{"compound": "defect chalcopyrite Ga2MnSe4", "system": "+1% [001] uniaxial strain, lateral dimensions fixed", "method": "WC", "largest spin moment on one atom [μB]": 4.199, "measured": "unstrained Ga2MnSe4 (I-4): ordered moment = 4.8 μB (for Mn, neutron powder diffraction at 4.2 and 3 K)"}
{"compound": "MoCu2Cl6", "space_group": "R-3, no. 148", "system": "(0001) plane strained biaxially by -0.75%", "method": "HSE06+D3(BJ)", "largest spin moment on one atom [μB]": 1.781}
{"compound": "AmOCl", "space_group": "P4/nmm, no. 129", "system": "+1.5% strain applied along the [110] axis", "method": "DFT-PBEsol", "largest spin moment on one atom [μB]": 5.341, "energy relative to the unstrained cell [meV/atom]": 0.873, "uniaxial stress, positive in tension [GPa]": 1.453}
{"compound": "MoKBr6", "space_group": "R-3m, no. 166", "system": "lattice fixed to that of RbMoBr6", "method": "HSEsol", "largest spin moment on one atom [μB]": 0.927}
{"compound": "RuSn2HfBa4O12", "space_group": "R-3m, no. 166", "method": "DFT-HSE06", "largest spin moment on one atom [μB]": 1.558}
{"compound": "Co2O3", "space_group": "Ia-3, no. 206", "system": "lattice fixed to that of Mn2O3", "method": "DFT-HSE06", "largest spin moment on one atom [μB]": 1.968}
{"compound": "CrAuS2", "space_group": "P2/c, no. 13", "method": "DFT (LDA)", "remark": "not the ground state", "largest spin moment on one atom [μB]": 2.752}
{"compound": "MnHgNa2Cl6", "space_group": "R3, no. 146", "system": "AFM, alternating (10-10) planes", "method": "v2-sregTM", "largest spin moment on one atom [μB]": 4.431}
{"compound": "NaFeH3", "space_group": "P63/mmc", "system": "spins up-up-down-down", "method": "DFT-r2SCAN", "remark": "doubtful: the result may have an error that comes from the set-up or the analysis", "largest spin moment on one atom [μB]": 1.621}
{"compound": "Rb2LiNiF6", "space_group": "Fm-3m", "system": "spins ferromagnetic", "method": "DFT-HSE06", "largest spin moment on one atom [μB]": 1.025}
{"compound": "Fe2LaSrO5", "space_group": "P4/mmm, no. 123", "method": "HISS", "largest spin moment on one atom [μB]": 4.008}
{"compound": "GaCrSe3", "space_group": "P2_1/m, no. 11", "system": "FM", "method": "rev-vdW-DF2", "largest spin moment on one atom [μB]": 2.933}